Calculated properties

r²SCAN predicts that YBO2Se (Cmc21) (remark: without LO-TO splitting) has a highest Γ-point phonon frequency of 1496 1/cm.
r²SCAN+rVV10 gives Ba4S5Sn (I4) (remark: has imaginary modes; without LO-TO splitting) a highest Γ-point phonon frequency of 243 1/cm.
r²SCAN predicts that VCr2Ga (Ama2) (remark: without LO-TO splitting) has a highest Γ-point phonon frequency of 269 1/cm.
r²SCAN predicts that Cu4Mo5O17 (P-1) (remark: without LO-TO splitting) has a highest Γ-point phonon frequency of 909 1/cm.
r²SCAN gives Li2O6PaW (P-1) (remark: without LO-TO splitting) a highest Γ-point phonon frequency of 760 1/cm.
r²SCAN gives YCuOTe (P4/nmm) (remark: without LO-TO splitting) a highest Γ-point phonon frequency of 490 1/cm.
r²SCAN gives N2O3Ti3 (Cmc2_1) (remark: without LO-TO splitting) a highest Γ-point phonon frequency of 816 1/cm.
r²SCAN gives B2CaHfO6 (R-3) (remark: without LO-TO splitting) a highest Γ-point phonon frequency of 1248 1/cm.
r²SCAN predicts that β-O2Sb (remark: without LO-TO splitting) has a highest Γ-point phonon frequency of 801 1/cm.
In the lab, Co2O4Si (Fd-3m) shows a highest zone-centre phonon of 838 cm⁻¹ (Raman). r²SCAN+U predicts that spinel Co2O4Si (remark: without LO-TO splitting) has a highest Γ-point phonon frequency of 834 1/cm.
r²SCAN+U+rVV10 predicts that MoN2F4 (P-1) (remark: without LO-TO splitting) has a highest Γ-point phonon frequency of 2413 1/cm.
As measured, Ho2O3 (Ia-3) has a highest zone-centre phonon of 590 cm⁻¹ (powder, Raman). r²SCAN predicts that Ho2O3 (Ia-3) (remark: without LO-TO splitting) has a highest Γ-point phonon frequency of 603 1/cm.
r²SCAN predicts that GeMoO8Y2 (I-4) (remark: without LO-TO splitting) has a highest Γ-point phonon frequency of 881 1/cm.
In experiments on MgN2Si (Pna21), the highest zone-centre phonon is 1026 cm⁻¹ (wurtzite-derived orthorhombic, powder, Raman). r²SCAN gives orthorhombic MgN2Si (Pna2_1) (remark: without LO-TO splitting) a highest Γ-point phonon frequency of 968 1/cm.
r²SCAN+rVV10 gives SrAgBiS3 (P21/m) (remark: without LO-TO splitting) a highest Γ-point phonon frequency of 270 1/cm.
r²SCAN gives BaO6Ta2 (P-31m) (remark: without LO-TO splitting) a highest Γ-point phonon frequency of 774 1/cm.